Crystal & Symmetry & Case & experimental value & Functional & Remark & Result \\
\hline
tetragonal PbSrTiSnO$_6$ & #123 & in the unit cell of PbSrZrSnO$_6$ & - & PBEsol & - & calculated minimum vertical band gap 1.919 eV \\
orthorhombic GeSi$_{11}$ & #25 & +3% [010] uniaxial strain & - & optB88-vdW & - & average electron effective mass 0.30 m0 \\
orthorhombic IGZO & #74 & - & - & LDA & doubtful: it includes the strain energy of another functional's geometry & formation energy per atom -1.93 eV per atom \\
rhombohedral ordered W$_{0.5}$Mo$_{0.5}$ & #166 & - & - & MS2 & - & density of states N(E) averaged over approximately E$_F$ ± 0.2 eV 0.751 states/eV per atom; mean Fermi speed 6.802 10⁵ m/s \\
monoclinic yttria & #11 & +1.5% (010) biaxial strain, out-of-plane dimension fixed & - & LDA & - & hole effective mass (harmonic mean over directions) 1.178 m0; strain energy 7.507 meV/atom; avg. in-plane stress (+ = tension) 5.925 GPa \\
monoclinic TiPtTe$_4$ & #10 & - & - & LDA & - & density of states N(E) averaged over approximately E$_F$ ± 0.2 eV 0.598 states/eV per atom \\
orthorhombic PtSi & Pnma & +1% uniaxial strain along [100] & unstrained PtSi (Pnma): volume = 14.79 Å³/atom (diffraction) & PBEsol & - & atomic volume 14.9 Å^3/atom \\
chalcopyrite BeGeP$_2$ & - & -1.5% [001] uniaxial strain & - & PBEsol & - & lattice parameter a 5.196 Å; c 10.24 Å; D$_{calc}$ 3.451 g/cc; average nearest-neighbor distance 2.199 Å; minimum distance from Ge to its nearest neighbors 2.328 Å; distance from germanium to the furthest atom in its first coordination sphere 2.328 Å \\